Computed values

Q: What does DFT-PBEsol give for Ni2ZrSnO6 in R3 (collinear AFM, moments changing sign from one (0001) plane to the next)?
A: The magnetic moment is 0.00 Bohr magnetons per atom.

Q: What does DFT-PBEsol give for ordered Hg0.2Mg0.8S in I-4?
A: The formation energy from the elements is -1.16 eV atom⁻¹.

Q: What does DFT (r2SCAN) give for IrAl2 in Fm-3m?
A: The mean atomic volume is 16.7 A^3/atom.

Task: estimate the HSE06+D3(BJ) result for C4Cl3CoO4Ge in R3 (at 1 GPa).
Answer: frequency of the lowest Γ-point optical mode (negative values denote imaginary frequencies) 65.00 1/cm

Q: What does MACE-MPA-0 (machine-learned potential) give for Sc4RhNi2Ga in R-3m?
A: The single-crystal elastic constant C44 is 45.18 GPa, the Poisson's ratio from the Hill-averaged bulk and shear moduli is 0.303, the longitudinal acoustic velocity (polycrystalline average) is 5.323 km s⁻¹, the speed of sound (shear waves, polycrystal) is 2.831 km s⁻¹ and the Debye temperature from elastic constants is 366.7 K.

Task: estimate the DFT (r2SCAN) result for Ta2Nb5 in I4/mmm.
Answer: mean atomic volume 18.0 A^3/atom

Q: What does AM05 give for BaPb3S4 in Cmmm?
A: The frequency of the lowest Γ-point optical mode (negative values denote imaginary frequencies) is -28.01 1/cm.

Task: estimate the mTASK result for C14H4Se12 in P21 (on the lattice of C14H4S12).
Answer: computed minimum direct band gap 1.697 eV

Task: estimate the r²SCAN-L result for α-CF4 in C2/c.
Answer: computed bandgap energy 9.73 eV

When Ni2B (I4/mcm) is measured, the volume is 8.82 Å³/atom (diffraction).
Q: What does DFT-PBEsol give for Ni2B in P63/mmc?
A: The mean atomic volume is 9.0 A^3/atom.

Q: What does MACE-MPA-0+D3(BJ) (machine-learned potential) give for Li3ReO4 in Imm2?
A: The formation energy from the elements is -1.82 eV atom⁻¹.

Task: estimate the hybrid DFT (HSE06) result for Y2IrZn in P4/mmm.
Answer: computed bandgap energy 0.00 eV

Task: estimate the PET-OMAD-S (machine-learned potential) result for MgCd2Sn2Se5 in R3m (R3m order with 30% unlike pairs).
Answer: bulk modulus 58 GPa

Q: What does PET-OMAD-S (machine-learned potential) give for WZnAl2 in Pmm2?
A: The frequency of the lowest Γ-point optical mode (negative values denote imaginary frequencies) is 90.13 1/cm.

Q: What does M05-2X give for HgZn4SSe4 in R3m?
A: The computed minimum direct band gap is 3.689 eV.

As measured, unstrained GeO2 (P3121) has a volume of 13.54 Å³/atom (298 K, diffraction).
Task: estimate the DFT (r2SCAN) result for alpha-quartz GeO2 in P3121 (-0.75% uniaxial strain along [1-100]).
Answer: mean atomic volume 13.6 A^3/atom

Task: estimate the SevenNet-l3i5 (machine-learned potential) result for Li2ZnGeS2Se2 in Fmm2.
Answer: formation energy from the elements -0.82 eV atom⁻¹

Task: estimate the DFT (r2SCAN) result for O3-NaScO2 (+4.5% shear deformation between [0001] and [1-100]).
Answer: median energy of optical transitions 8.743 eV, energy relative to the unstrained structure 4.324 meV/atom and shear component of the stress tensor 2.734 GPa

Q: What does DFT (r2SCAN) give for Rh2Co3PtAl2 in Pmmm?
A: The formation energy from the elements is -0.42 eV atom⁻¹.

Task: estimate the DFT-PBEsol result for GaBiSe2 in C2/c.
Answer: formation energy from the elements -0.33 eV atom⁻¹

Q: What does DFT-PBEsol give for Cu3Ni3Sn2 in Pm?
A: The mean atomic volume is 13.0 A^3/atom.

Task: estimate the rev-vdW-DF2 result for Ge2S3H2 in R-3.
Answer: computed minimum direct band gap 2.131 eV

Q: What does DFT (r2SCAN) give for V2Ir3Zn in P4/mmm (at 4.5 GPa)?
A: The electronic density of states near the Fermi level (within about 0.2 eV) is 0.842 states/eV per atom.

Q: What does hybrid DFT (HSE06) give for Ag4SiCS6 in Pm?
A: The computed bandgap energy is 1.19 eV.